Computed values

GaAlP2 (space group R3m), on the lattice of GaAlAs2 / PBEsol / orientationally averaged effective hole mass (harmonic average) 0.207 m₀ / Voigt–Reuss–Hill shear modulus 44.57 GPa / Young's modulus E in the Hill approximation 102.8 GPa / elastic modulus C11 114.1 GPa / elastic modulus C12 19.94 GPa
ordered MoSe1.25Te0.75 (space group P3m1, trigonal) / PBE+D3(BJ) (remark: doubtful: the gap is so narrow that the bands may be inverted) / orientationally averaged effective hole mass (harmonic average) 1.262 m₀
Al3As2Sb (space group P3m1), +0.5% biaxial strain in the (0001) plane / PBEsol / orientationally averaged effective hole mass (harmonic average) 0.269 m₀ / E(ε) − E(0) 0.510 meV atom⁻¹ / average in-plane stress (tensile positive) 0.692 GPa
beta-AlGaO3 (space group C2/m, monoclinic) / PW91 / orientationally averaged effective hole mass (harmonic average) 4.460 m₀
MoSSe (space group P-6m2, hexagonal), ε_[11-20] = -1.5%, uniaxial / PBE+D3(BJ) / orientationally averaged effective hole mass (harmonic average) 0.824 m₀ / E(ε) − E(0) 2.814 meV atom⁻¹ / tension-positive uniaxial stress -3.139 GPa
β-Ge3N4 (space group P63/m) / rSCAN (remark: doubtful) / orientationally averaged effective hole mass (harmonic average) 5.999 m₀
MnTiCa2O6 (space group Fm-3m, cubic) / PBEsol+U (remark: not the ground state; doubtful) / orientationally averaged effective hole mass (harmonic average) 1.070 m₀
cadmium pyrophosphate (Cd2P2O7) (space group C2/m, monoclinic) / PW91 / orientationally averaged effective hole mass (harmonic average) 1.624 m₀
ordered In0.25Al0.75P (space group P3m1, trigonal), (11-20) in-plane biaxial strain of +2% / PBEsol / orientationally averaged effective hole mass (harmonic average) 0.332 m₀
alpha-B (space group R-3m) / r2SCAN / orientationally averaged effective hole mass (harmonic average) 0.274 m₀; vs experiment: B (β-rhombohedral, R-3m): hole mass 1.8 m_e
ordered Mg0.5Zn0.5ZrO3 (space group R3, rhombohedral) / mBJ / orientationally averaged effective hole mass (harmonic average) 2.291 m₀
alpha-alane (aluminium hydride), ε_[0001] = -1%, uniaxial / r2SCAN (remark: doubtful) / orientationally averaged effective hole mass (harmonic average) 1.525 m₀
beta-indium monoselenide (space group P63/mmc, hexagonal) / PBE+D3(BJ) / orientationally averaged effective hole mass (harmonic average) 0.121 m₀ / Voigt–Reuss–Hill shear modulus 14.12 GPa / Young's modulus E in the Hill approximation 36.01 GPa / elastic modulus C11 62.46 GPa / elastic modulus C12 20.60 GPa; vs experiment: InSe (3-layer polytype, R3m): hole mass 0.73 m_e (in the basal plane, photoluminescence of acceptor levels)
ordered In0.75Ga0.25Te0.25Se0.75 (space group Pm, monoclinic) / r2SCAN+D3(BJ) / orientationally averaged effective hole mass (harmonic average) 0.217 m₀
NbTaScLuO8 (space group P2, monoclinic), (010) in-plane biaxial strain of +4.5% / PBEsol / orientationally averaged effective hole mass (harmonic average) 1.880 m₀ / E(ε) − E(0) 44.63 meV atom⁻¹ / average in-plane stress (tensile positive) 13.08 GPa
cesium thallium trichloride (CsTlCl3) (space group Fm-3m, cubic) / r2SCAN / orientationally averaged effective hole mass (harmonic average) 0.614 m₀
Cs2LiInCl6 (space group R-3m), -1.6% biaxial strain in the (0001) plane / PBEsol / orientationally averaged effective hole mass (harmonic average) 1.482 m₀ / E(ε) − E(0) 2.135 meV atom⁻¹ / average in-plane stress (tensile positive) -0.729 GPa
Li2TaNbO6 (space group R-3), +0.5% uniaxial strain along [11-20] / revPBE (remark: doubtful) / orientationally averaged effective hole mass (harmonic average) 1.756 m₀
Hg2FI (space group I4mm, tetragonal) / rev-vdW-DF2 / orientationally averaged effective hole mass (harmonic average) 0.638 m₀
HfFe2BaO6 (space group R3, rhombohedral), (0001) in-plane biaxial strain of -1.2% / PBEsol (remark: doubtful) / orientationally averaged effective hole mass (harmonic average) 2.136 m₀
Ga4ScAlN6 (space group Cm) / r2SCAN+D3(BJ)-ATM (remark: doubtful) / orientationally averaged effective hole mass (harmonic average) 0.588 m₀
alpha-cristobalite-like CO2 (space group P41212), -1.2% biaxial strain in the (001) plane / LDA / orientationally averaged effective hole mass (harmonic average) 1.396 m₀
PbZrO3 (space group P4mm) / rev-vdW-DF2 / orientationally averaged effective hole mass (harmonic average) 0.588 m₀
GaAlBaO3Br2 (space group P-62c, hexagonal) / AM05 (remark: doubtful) / orientationally averaged effective hole mass (harmonic average) 0.734 m₀
ordered Mg0.25Zn0.75O (space group Pm, monoclinic), (010) in-plane biaxial strain of -0.75% / PBEsol+D3 / orientationally averaged effective hole mass (harmonic average) 0.661 m₀
TiSiN2O (space group Cc, monoclinic), under 4 GPa pressure / vdW-DF-C09 (remark: doubtful) / orientationally averaged effective hole mass (harmonic average) 2.655 m₀
TaK2SbO6 (space group Fm-3m, cubic) / PBEsol (remark: doubtful) / orientationally averaged effective hole mass (harmonic average) 1.327 m₀
ordered BiSbSe1.5Te1.5 (space group R3m, rhombohedral), -3% (0001) biaxial strain, out-of-plane dimension fixed / PBE+D3(BJ) (remark: doubtful: the gap is so narrow that the bands may be inverted) / orientationally averaged effective hole mass (harmonic average) 0.257 m₀
ZrPb2SiO6 (space group P4mm, tetragonal) / PBEsol / orientationally averaged effective hole mass (harmonic average) 0.562 m₀
Sn2Ba3 (space group P43212, tetragonal), ε_[001] = -1.5%, uniaxial / mBJ / orientationally averaged effective hole mass (harmonic average) 0.869 m₀
ilmenite-type NiMnO3 (space group R-3, rhombohedral), (11-20) in-plane biaxial strain of -1.6% / PBE+U (remark: doubtful) / orientationally averaged effective hole mass (harmonic average) 1.374 m₀
yttrium orthoaluminate (YAlO3) (space group Cm, monoclinic) / rSCAN (remark: doubtful) / orientationally averaged effective hole mass (harmonic average) 1.018 m₀